Computed values

crystal & space group & case & method & result & experimental value \\
\hline
RbKH2I4 & I422 & - & HSE06 & lattice parameter a 8.156 Å; unit cell dimension c 27.31 Å; crystallographic density Dx 3.478 g/cm³; mean nearest-neighbor separation 2.378 Å; minimum distance from K to its nearest neighbors 3.756 Å; first-shell K bond distance (max.) 3.794 Å & - \\
Al1 As3 Ga4 P2 & Imm2, orthorhombic & - & r2SCAN & lattice parameter a 3.951 Å; lattice constant b 3.953 Å; unit cell dimension c 27.87 Å; crystallographic density Dx 4.521 g/cm³; mean nearest-neighbor separation 2.412 Å & - \\
CsAlS2 (cesium aluminum sulfide) & Immm, orthorhombic & under 8 GPa pressure & HSE06 & lattice parameter a 5.533 Å; lattice constant b 6.699 Å; unit cell dimension c 10.33 Å; crystallographic density Dx 3.888 g/cm³; mean nearest-neighbor separation 2.467 Å; average distance from the S site to its 2 nearest neighbors 2.211 Å & - \\
Cu2 In2 S3 Te1 & C2, monoclinic & under 3 GPa pressure & HSE06 & lattice parameter a 12.68 Å; lattice constant b 5.653 Å; unit cell dimension c 5.629 Å; crystallographic density Dx 5.337 g/cm³; mean nearest-neighbor separation 2.378 Å; minimum distance from In to its nearest neighbors 2.462 Å & - \\
Zn2V2O7 (zinc vanadium oxide) & C2/c, monoclinic & - & PBE+U & lattice parameter a 7.713 Å; lattice constant b 8.398 Å; unit cell dimension c 10.28 Å; conventional unit cell angle β 111.5 degrees & a = 7.428, b = 8.329, c = 10.089 Å (alpha, monoclinic, 300 K, powder XRD, on the paper's own axes) \\
L21 TiRu2Ga & - & - & r2SCAN & lattice parameter a 6.067 Å; crystallographic density Dx 9.510 g/cm³; mean nearest-neighbor separation 2.627 Å & - \\
Fe5Mn3 intermetallic & I4/mmm, tetragonal & - & PBEsol & lattice parameter a 3.929 Å; unit cell dimension c 11.07 Å; crystallographic density Dx 8.627 g/cm³; mean nearest-neighbor separation 2.400 Å & - \\
Ta2Ni5Pd5 & Pmmm & -3% uniaxial strain along [010] & r2SCAN & lattice parameter a 3.765 Å; lattice constant b 3.733 Å; unit cell dimension c 11.43 Å; crystallographic density Dx 12.27 g/cm³; mean nearest-neighbor separation 2.624 Å; minimum distance from Ta to its nearest neighbors 2.581 Å & - \\
Al3 In5 P4 Sb4 & R3m, rhombohedral & biaxial ε∥ = +1.6%, (0001) plane & r2SCAN & lattice parameter a 4.368 Å; unit cell dimension c 83.71 Å; crystallographic density Dx 4.561 g/cm³; mean nearest-neighbor separation 2.571 Å; minimum distance from In to its nearest neighbors 2.550 Å; first-shell In bond distance (max.) 2.838 Å & - \\
Ge3 Se8 Sr2 & C2/m, monoclinic & under 2 GPa pressure & r2SCAN & lattice parameter a 14.63 Å; lattice constant b 7.483 Å; unit cell dimension c 6.477 Å; crystallographic density Dx 5.041 g/cm³; mean nearest-neighbor separation 2.594 Å; minimum distance from Ge to its nearest neighbors 2.508 Å & - \\
C3H9ClSn & P21/m, monoclinic & under 1 GPa pressure & HSE06+D3 & lattice parameter a 6.038 Å; lattice constant b 7.633 Å; unit cell dimension c 6.644 Å; crystallographic density Dx 2.161 g/cm³; mean nearest-neighbor separation 1.256 Å; minimum distance from H to its nearest neighbors 1.087 Å & - \\
MoN (molybdenum nitride) & P63/mmc, hexagonal & - & r2SCAN & lattice parameter a 2.846 Å; unit cell dimension c 11.39 Å; crystallographic density Dx 9.141 g/cm³; mean nearest-neighbor separation 2.156 Å; minimum distance from N to its nearest neighbors 2.138 Å; first-shell N bond distance (max.) 2.211 Å & MoN (hexagonal): density 9.2 g/cm³ (298 K) \\
Hf1 S3 Se1 Zr1 & Pm, monoclinic & - & r2SCAN+D3(BJ) & lattice parameter a 5.962 Å; lattice constant b 3.676 Å; unit cell dimension c 6.361 Å; crystallographic density Dx 5.299 g/cm³; mean nearest-neighbor separation 2.559 Å; conventional unit cell angle β 90.17 degrees & - \\
Ni7Sn intermetallic & Fm-3m, cubic & under 4.5 GPa pressure & PBEsol & lattice parameter a 7.107 Å; crystallographic density Dx 9.800 g/cm³; mean nearest-neighbor separation 2.513 Å; minimum distance from Sn to its nearest neighbors 2.513 Å; first-shell Sn bond distance (max.) 2.513 Å; dilatation ΔV/V -2.091 % & - \\
Ba2Zn7Cd intermetallic & P-4m2, tetragonal & -1% axial strain in the [110] direction & r2SCAN & lattice parameter a 4.532 Å; unit cell dimension c 11.08 Å; crystallographic density Dx 6.166 g/cm³; mean nearest-neighbor separation 2.818 Å; minimum distance from Ba to its nearest neighbors 3.452 Å; first-shell Ba bond distance (max.) 3.938 Å & - \\
TiMnO3 (titanium manganese oxide) & R3c, rhombohedral & under 5 GPa pressure & r2SCAN & lattice parameter a 5.139 Å; unit cell dimension c 13.64 Å; crystallographic density Dx 4.816 g/cm³; mean nearest-neighbor separation 1.909 Å; minimum distance from O to its nearest neighbors 1.869 Å; first-shell O bond distance (max.) 2.231 Å & TiMnO3 (LiNbO3 structure (TiMnO3 II), R3c) at ambient pressure: a = 5.205, c = 13.7 Å; TiMnO3 (LiNbO3 structure (TiMnO3-II), R3c) at ambient pressure: density 4.68 g/cm³ \\
PbS (lead sulfide) & Cmcm, orthorhombic & - & r2SCAN+rVV10 & lattice parameter a 4.134 Å; lattice constant b 11.75 Å; unit cell dimension c 4.264 Å; crystallographic density Dx 7.675 g/cm³; mean nearest-neighbor separation 2.685 Å; minimum distance from Pb to its nearest neighbors 2.685 Å & PbS (cubic, Fm-3m): density 7.5 g/cm³ \\
Al3 Ga5 S3 Se5 & P3m1, trigonal & under 4.5 GPa pressure & r2SCAN+D3(BJ) & lattice parameter a 3.605 Å; unit cell dimension c 30.14 Å; crystallographic density Dx 4.507 g/cm³; mean nearest-neighbor separation 2.366 Å; minimum distance from Al to its nearest neighbors 2.301 Å; first-shell Al bond distance (max.) 2.528 Å & - \\
Cd2Sn2ZnSe5 & R3m & at 1.5 GPa & r2SCAN & lattice parameter a 4.025 Å; unit cell dimension c 49.63 Å; crystallographic density Dx 6.599 g/cm³; mean nearest-neighbor separation 2.826 Å; minimum distance from Se to its nearest neighbors 2.703 Å; first-shell Se bond distance (max.) 2.952 Å & - \\
Hf3Zr3PdSb2 & P-62m & - & r2SCAN & lattice parameter a 7.786 Å; unit cell dimension c 3.686 Å; crystallographic density Dx 9.944 g/cm³; mean nearest-neighbor separation 2.849 Å; minimum distance from Zr to its nearest neighbors 2.998 Å; first-shell Zr bond distance (max.) 3.686 Å & - \\
Ba2TlPCl2 & P-6m2 & -0.75% uniaxial strain along [1-100] & r2SCAN & lattice parameter a 4.477 Å; unit cell dimension c 11.95 Å; crystallographic density Dx 4.625 g/cm³; mean nearest-neighbor separation 3.205 Å; minimum distance from P to its nearest neighbors 3.155 Å; first-shell P bond distance (max.) 3.159 Å & - \\
Ba6 S1 Se4 & C2/m, monoclinic & biaxial ε∥ = -1%, (100) plane & r2SCAN & lattice parameter a 8.151 Å; lattice constant b 13.83 Å; unit cell dimension c 8.017 Å; crystallographic density Dx 4.565 g/cm³; mean nearest-neighbor separation 3.250 Å; minimum distance from S to its nearest neighbors 3.215 Å & - \\
K2PbCl4 (potassium lead chloride) & C2/m, monoclinic & - & HSE06 & lattice parameter a 14.51 Å; lattice constant b 4.186 Å; unit cell dimension c 8.812 Å; crystallographic density Dx 3.130 g/cm³; mean nearest-neighbor separation 2.980 Å; conventional unit cell angle β 122.1 degrees & - \\
HgGaBr4 (mercury gallium bromide) & P-1, triclinic & biaxial ε∥ = +4.5%, (001) plane & HSE06+D3 & lattice parameter a 7.165 Å; lattice constant b 7.334 Å; unit cell dimension c 9.743 Å; crystallographic density Dx 4.538 g/cm³; mean nearest-neighbor separation 2.385 Å; minimum distance from Br to its nearest neighbors 2.309 Å & - \\
Pd3Ni3GeSi5 & P4mm & -2.4% uniaxial strain along [110] & r2SCAN & lattice parameter a 3.237 Å; unit cell dimension c 14.79 Å; crystallographic density Dx 7.593 g/cm³; mean nearest-neighbor separation 2.361 Å; minimum distance from Ni to its nearest neighbors 2.282 Å; first-shell Ni bond distance (max.) 2.857 Å & - \\
Ru4Cu3Ag2 intermetallic & Imm2, orthorhombic & - & r2SCAN & lattice parameter a 3.860 Å; lattice constant b 8.086 Å; unit cell dimension c 7.914 Å; crystallographic density Dx 10.90 g/cm³; mean nearest-neighbor separation 2.588 Å; minimum distance from Ag to its nearest neighbors 2.570 Å & - \\
Ti7Fe4Co2 intermetallic & C2/m, monoclinic & under 6 GPa pressure & PBEsol & lattice parameter a 8.418 Å; lattice constant b 4.763 Å; unit cell dimension c 8.681 Å; crystallographic density Dx 6.829 g/cm³; mean nearest-neighbor separation 2.431 Å; minimum distance from Fe to its nearest neighbors 2.327 Å & - \\
Gd2C (gadolinium carbide) & R-3m, rhombohedral & -2% axial strain in the [0001] direction & PBEsol & lattice parameter a 3.598 Å; unit cell dimension c 17.92 Å; crystallographic density Dx 8.097 g/cm³; mean nearest-neighbor separation 2.467 Å; minimum distance from C to its nearest neighbors 2.467 Å; first-shell C bond distance (max.) 2.467 Å & - \\
Zr3InN2 & P63/mmc & at 16 GPa & r2SCAN & lattice parameter a 3.175 Å; unit cell dimension c 19.84 Å; crystallographic density Dx 7.987 g/cm³; mean nearest-neighbor separation 2.367 Å & - \\
LiNbO3-type ZnSnO3 & - & +2.4% axial strain in the [1-100] direction & HSE06 & lattice parameter a 5.358 Å; unit cell dimension c 13.95 Å; crystallographic density Dx 6.780 g/cm³; mean nearest-neighbor separation 2.014 Å; minimum distance from Sn to its nearest neighbors 2.031 Å; first-shell Sn bond distance (max.) 2.122 Å & unstrained ZnSnO3 (R3c): a = 5.262, c = 14.003 Å (powder) \\
Ca2Al2O5 (calcium aluminum oxide) & Ima2, orthorhombic & under 2 GPa pressure & HSE06 & lattice parameter a 14.32 Å; lattice constant b 5.392 Å; unit cell dimension c 5.211 Å; crystallographic density Dx 3.533 g/cm³; mean nearest-neighbor separation 1.916 Å; minimum distance from O to its nearest neighbors 1.742 Å & Ca2Al2O5 (Ima2): a = 14.469 Å (powder, Rietveld refinement, on the paper's own axes); Ca2Al2O5 (Ima2) at ambient pressure: density 3.481 g/cm³ (X-ray density) \\
C32H30O8S2 & P-1 & at 1.5 GPa & rVV10 & lattice parameter a 4.882 Å; lattice constant b 10.20 Å; unit cell dimension c 13.04 Å; crystallographic density Dx 1.597 g/cm³; mean nearest-neighbor separation 1.163 Å; minimum distance from C to its nearest neighbors 1.085 Å & C32H30O8S2 (P-1): a = 5.055, b = 10.551, c = 13.479 Å (single crystal, 100 K, single-crystal X-ray diffraction, on the paper's own axes) \\